[HSE06@PBE] Mg2SnGeN4 (Pc, no. 7): calculated band gap = 2.81 eV
[LDA] NbWS2Te2 (P-6m2, no. 187), neutral Te self-interstitial (Te_i), 24 atoms/cell: mean density of states in a window of roughly ±0.4 eV centred on EF = 0.427 states/eV per atom
[LDA] MgPbTi2O6 (I4mm, no. 107) (remark: doubtful): CBM effective mass = 0.83 m_e
[GGA-PBE] TaNbC2 (P-3m1), (10-10) surface, 16.2 Å film: work function Φ = 4.71 eV
[BLYP] Cu2AlInF8 (Immm, no. 71): maximum site-projected spin moment = 0.083 μ_B
[GGA-PBE] Al2Cu(010) surface (Cmcm, no. 63), 17.5 Å slab: mean density of states in a window of roughly ±0.2 eV centred on EF = 0.348 states/eV per atom
[PBE+D4] LaB6 (Pm-3m), Al substituting for B, 1 in 24: mean density of states in a window of roughly ±0.4 eV centred on EF = 0.138 states/eV per atom
[GGA-PBE] MgScAlO4 (R3m), (11-20) surface, 4.9 Å film (remark: doubtful: it includes the strain energy of another functional's geometry): surface energy = 1.34 J/m²
[r²SCAN+rVV10] Zr2NbCN2 (Imm2), (010) surface, 9.0 Å film (remark: doubtful): mean density of states in a window of roughly ±0.2 eV centred on EF = 0.342 states/eV per atom
[MACE-MPA-0 (machine-learned potential)] HfZrGe2O8 (Pm, no. 6): V/N = 11.7 Å3/atom
[PBE0@PBE] InGaSSe (R3m), sheet, 2 layers (remark: doubtful): electron affinity (EA) = 4.30 eV
[r²SCAN] Zn6S2Se3Te (Pm, no. 6): formation enthalpy = -0.81 eV per atom
[optB88-vdW] GaBP2(11-20) surface (R3m, no. 160), 5.2 Å slab: calculated band gap = 0.55 eV
[r²SCAN+SOC] InGaAl3As5 (R3m, no. 160), Zn atom occupying an Al lattice site (Zn_Al) (site 3 of 3), 1 in every 12 substituted (remark: doubtful: it includes the strain energy of another functional's geometry): energy of substitution = 1.22 eV
[PBEsol+D3] In3Ga2P3As2 (Cm), neutral In vacancy (next to 4 P), 30-atom cell (remark: doubtful): cell spin magnetic moment = 0.176 μ_B, maximum site-projected spin moment = 0.019 μ_B
[r²SCAN+D4] InGa3SeS3 (P3m1, no. 156), I atom occupying a Se lattice site (I_Se), 1 in every 4 substituted: energy of substitution = 1.71 eV
[LDA] Mo3S4Se2, I substituting for S (site 3 of 4) in a sheet, 1 in 12: cell spin magnetic moment = 1 μ_B, maximum site-projected spin moment = 0.445 μ_B
[r²SCAN] Nb2Se3 (P21/m), (010) surface, 3.4 Å film: electron affinity (EA) = 4.65 eV
[LDA] Hf2TaNbC4 (P4/mmm), (110) surface, 11.4 Å film (remark: doubtful): mean density of states in a window of roughly ±0.2 eV centred on EF = 0.295 states/eV per atom
[HSE06@PBE] β-ZrI2, 2D sheet, 2 ML (remark: doubtful: the result may have an error that comes from the set-up or the analysis): IP = 4.09 eV
[LDA] ordered Si2.5Ge0.5N4 (Pm, no. 6): calculated widest gap in the density of states around EF = 3.984 eV, calculated gap between the highest occupied and lowest unoccupied levels = 3.984 eV
[HSE06@PBE] ordered ZnS0.75Se0.25 (P3m1, no. 156), neutral missing S atom (v_S) (site 2 of 3), 32 atoms/cell: calculated widest gap in the density of states around EF = 2.193 eV, calculated gap between the highest occupied and lowest unoccupied levels = 2.193 eV
[revPBE] Sr2LaTaAs4(100) surface (C2/m, no. 12), 7.1 Å slab: work function Φ = 1.88 eV
[LDA] Mg2TiGeO6 (R3, no. 146), neutral Cu at an interstitial site (Cu_i), 40 atoms/cell: calculated widest gap in the density of states around EF = 1.229 eV, calculated gap between the highest occupied and lowest unoccupied levels = 0.000 eV
[LDA] WO3 (P4/nmm), under -0.8% of biaxial strain in the (001) plane (remark: doubtful): unit-cell edge length c = 3.903 Å; vs lab value: unstrained WO3 (P4/nmm): a = 5.303, c = 3.935 Å (diffraction)
[PW91] MoS2, Fe atom occupying a Mo lattice site (Fe_Mo) in a sheet, 8.33% Fe doping: work function Φ = 4.98 eV
[PBE+D3(BJ)] BiSb5Te6 (P3m1, no. 156), S atom occupying a Te lattice site (S_Te) (site 1 of 6), 1 in every 18 substituted (remark: doubtful): energy of substitution = -0.11 eV
[GGA-PBEsol] CoNiSi2 (Pmc21), (010) surface, 5.8 Å film: ⟨dNN⟩ = 2.210 Å, extent of the slab's atomic coordinates along the surface normal = 4.789 Å, shortest interatomic distance d_min = 2.179 Å
[vdW-DF-cx] Ru3RhAl4 (Im-3m, no. 229), neutral missing Al atom (v_Al), 32-atom cell, chemical potentials of the pure elements (remark: doubtful: it includes the strain energy of another functional's geometry): defect formation energy = 4.48 eV
[LDA] Sn2CGe (Pmn21), (100) surface, 3.9 Å film (remark: doubtful: it includes the strain energy of another functional's geometry): surface energy = 0.83 J/m²
[MACE-MPA-0 (machine-learned potential)] Ti3AlO6 (R3, no. 146): polycrystalline shear modulus in the Voigt-Reuss-Hill approximation = 58.84 GPa, Hill Young's modulus EH = 161.3 GPa, elastic constant C11 = 301.3 GPa, elastic constant C12 = 185.2 GPa, elastic constant C13 = 162.6 GPa, elastic constant C33 = 255.7 GPa
[WC] ZrSn2GeO8 (Pm, no. 6): direction-averaged hole mass mh (harmonic mean) = 1.608 m_e